First-principles data

crystal	space group	case	theory	remark	result	experimental value
BiCoO2S	Pmm2	at p = 1.5 GPa	optB88-vdW	-	volume 15 Å³/atom	-
SnSSe	-	sheet, +1% biaxial strain in its plane	PBE	-	ionization energy 6.1 eV	-
BN	Fmm2	-3% strain applied along the [010] axis	GFN1-xTB (tight binding)	-	energy relative to the unstrained cell 0.323 meV/atom; uniaxial stress, positive in tension -0.400 GPa	-
Te-I	-	-	MS2	-	lowest optical phonon at the zone centre (negative if imaginary) 85.48 cm⁻¹	-
As5Ga3In2	Imm2	-0.8% (001) biaxial strain	r2SCAN	-	lattice constant a 4.093 Å; lattice constant b 20.47 Å; lattice constant c 5.902 Å; density 5.464 g/cm³; mean distance to the nearest neighbour 2.486 Å; shortest distance from Ga to its first shell of neighbours 2.452 Å	-
O3SiZn	C2/m	-1.5% strain applied along the [010] axis	PBEsol	doubtful	hole mass (harmonic mean over directions) 1.191 m_e	-
GeN8Si5	I-4	+3% (100) biaxial strain	PBEsol	without LO-TO splitting	highest zone-center phonon frequency 903 cm-1	-
AlO3Sc	C2/m	+4.5% (001) biaxial strain	LDA	-	mean electron effective mass 0.51 m_e	-
Nb	-	-	revPBE	-	volume 18 Å³/atom	volume 17.98 Å³/atom (diffraction)
Bi2GeI2Sb2	R-3m	-	vdW-DF-cx	doubtful: the gap is so narrow that the bands may be inverted	hole mass (harmonic mean over directions) 0.036 m_e	-
CdO2SeSn	P4/mmm	-	PET-OMat-S (machine-learned potential)	-	volume 18 Å³/atom	-
N3Nb2Ti	P-3m1	-	PBEsol	-	density of states within about 0.2 eV of the Fermi level 0.446 states/eV per atom	-
Co2CuRu	Cm	+3% (100) biaxial strain	PBE	-	mean Fermi velocity 2.255 10⁵ m/s; spin polarisation near the Fermi level -36.17 %; largest spin moment on one atom 1.831 μB; energy relative to the unstrained cell 25.20 meV/atom	-
S4SnTi	I-4	-1.5% strain applied along the [001] axis	GW (G₀W₀@PBE)	-	theoretical smallest direct gap 2.503 eV	-
BaCaO6V2	Cmcm	-	PBE+U	-	largest spin moment on one atom 0.980 μB	-
SnGeSe2	R-3m	-	PET-OMat-S (machine-learned potential)	without LO-TO splitting	highest zone-center phonon frequency 150 cm-1	-
In2GaAuSb4	R3m	-	PBE	-	density 6.159 g/cm³; mean distance to the nearest neighbour 2.747 Å; lattice constant a 4.508 Å; lattice constant c 45.20 Å; mean distance from the Au site to its 4 nearest neighbours 2.725 Å	-
LiNaO6Ta2	R3	-1.5% strain applied along the [0001] axis	PBE	-	mean transverse strain 0.393 %	-
Ga6NbTi	C2/m	-	PET-MAD-S 1.6 (machine-learned potential)	-	volume 16 Å³/atom	-
P2SiZn	Ama2	-	PBE	-	energy relative to the I-42d order 66.76 meV/atom	-
Li4NbO4	I4/m	+3% strain applied along the [100] axis	PBEsol	-	volume 11 Å³/atom	-
O6PbSn2Zr	P4/mmm	-	SevenNet-l3i5 (machine-learned potential)	-	elastic constant C44 38.81 GPa	-
B1 SrTe	-	+1% strain applied along the [111] axis	PBE	-	volume 38 Å³/atom	-
N5Ti3Zr2	R-3m	-	PET-MAD-S 1.6 (machine-learned potential)	-	volume 11 Å³/atom	-
Au3Pd2Pt2Rh	P2/m	-1% (001) biaxial strain	PBE	-	density of states within about 0.2 eV of the Fermi level 1.252 states/eV per atom; energy relative to the unstrained cell 2.865 meV/atom; mean in-plane stress, positive in tension -2.770 GPa	-
Br2Li4SrTe2	P4/mmm	-	PW91	-	hole mass (harmonic mean over directions) 1.280 m_e	-
AlAsGa4P4	Imm2	+1.6% (001) biaxial strain	PW91	-	mean electron effective mass 0.31 m_e	-
O6Si2Ti	C222	+2% (001) biaxial strain	PBE	-	volume 16 Å³/atom	-
MnN	I-4m2	+0.75% (001) biaxial strain	PBE	-	strain normal to the (001) plane -1.021 %	-
Al9Gd2RhRu2	Cmcm	-	PBE+U	-	lattice constant a 13.03 Å; lattice constant b 7.614 Å; lattice constant c 9.666 Å	-
AlGaP2	P-4m2	-2.25% strain applied along the [110] axis	PBE	-	lattice constant a 3.869 Å; lattice constant c 5.540 Å; density 3.178 g/cm³; mean distance to the nearest neighbour 2.378 Å; shortest distance from Al to its first shell of neighbours 2.376 Å; longest distance from Al to its first shell of neighbours 2.376 Å	-
tetradymite-type Sb2SeTe2	-	-2% (0001) biaxial strain	SevenNet-l3i5+D3(BJ) (machine-learned potential)	-	lowest optical phonon at the zone centre (negative if imaginary) 42.02 cm⁻¹	-